{"compound": "RuSi2BP5", "space_group": "P1", "method": "DFT-PBE", "volume [Å³ per atom]": 15.4}
{"compound": "Ge", "space_group": "F-43m", "method": "DFT (r2SCAN)", "volume [Å³ per atom]": 23.7, "experiment": "Ge (Fd-3m): volume = 22.64 Å³/atom (298 K, diffraction)"}
{"compound": "CsAu", "space_group": "Cmcm", "method": "HSEsol", "volume [Å³ per atom]": 38.9, "experiment": "CsAu (Pm-3m): volume = 38.60 Å³/atom (293 K, diffraction)"}
{"compound": "LaAgF4", "space_group": "P4/mmm", "method": "DFT (r2SCAN)", "volume [Å³ per atom]": 16.0}
{"compound": "Cs3NiO2(O2)2", "space_group": "C2", "method": "r2SCAN+U", "volume [Å³ per atom]": 24.8}
{"compound": "KGeBr3", "space_group": "P2_1/m", "method": "DFT (r2SCAN)", "volume [Å³ per atom]": 34.0}
{"compound": "KMo2O5", "space_group": "Cmmm", "method": "r2SCAN+U", "volume [Å³ per atom]": 12.4}
{"compound": "Ti2NbAu", "space_group": "Ama2", "method": "DFT (r2SCAN)", "volume [Å³ per atom]": 16.9}
{"compound": "Th(AsO4)Cl", "space_group": "C2/m", "method": "DFT (r2SCAN)", "volume [Å³ per atom]": 17.2}
{"compound": "Fe2Hg3Se2", "space_group": "I4/mmm", "method": "DFT (r2SCAN)", "volume [Å³ per atom]": 26.0}
{"compound": "YCuTe2", "space_group": "P63mc", "method": "DFT (r2SCAN)", "volume [Å³ per atom]": 28.3}
{"compound": "cotunnite (PbCl2)", "space_group": "Pnma", "method": "r2SCAN+rVV10", "volume [Å³ per atom]": 25.8, "experiment": "volume = 25.91 Å³/atom (diffraction)"}
{"compound": "Li2TlGaO4", "space_group": "I-42m", "method": "DFT (r2SCAN)", "volume [Å³ per atom]": 11.9}
{"compound": "FeVO3", "space_group": "P-1", "method": "r2SCAN+U", "volume [Å³ per atom]": 11.1}
{"compound": "rock-salt MgPo", "method": "HSEsol", "volume [Å³ per atom]": 28.1}
{"compound": "LiLaO2", "space_group": "P21/c", "method": "hybrid DFT (HSE06)", "volume [Å³ per atom]": 13.0}
{"compound": "Ca2BN2Cl", "space_group": "Pnma", "method": "DFT (r2SCAN)", "volume [Å³ per atom]": 16.9, "experiment": "volume = 16.94 Å³/atom (diffraction)"}
{"compound": "MnFeO3(OH)", "space_group": "P2", "method": "r2SCAN+rVV10", "volume [Å³ per atom]": 8.4}
{"compound": "NaBaAgS2", "space_group": "I-4m2", "method": "hybrid DFT (HSE06)", "volume [Å³ per atom]": 23.5}
{"compound": "Li4CaEuPb2", "space_group": "R-3m", "method": "r2SCAN+rVV10", "volume [Å³ per atom]": 21.7}
{"compound": "Li7Fe2O2Cl9", "space_group": "Immm", "method": "DFT (r2SCAN)", "volume [Å³ per atom]": 16.8}
{"compound": "W3B2P2", "space_group": "Cmmm", "system": "no spin", "method": "DFT-PBE", "volume [Å³ per atom]": 12.4}
{"compound": "Pt2SeCl2", "space_group": "Imm2", "method": "r2SCAN+rVV10", "volume [Å³ per atom]": 22.1}
{"compound": "RhSi", "space_group": "P6_3/mmc", "method": "DFT (r2SCAN)", "volume [Å³ per atom]": 14.6, "experiment": "RhSi (P21/c): volume = 13.04 Å³/atom (diffraction)"}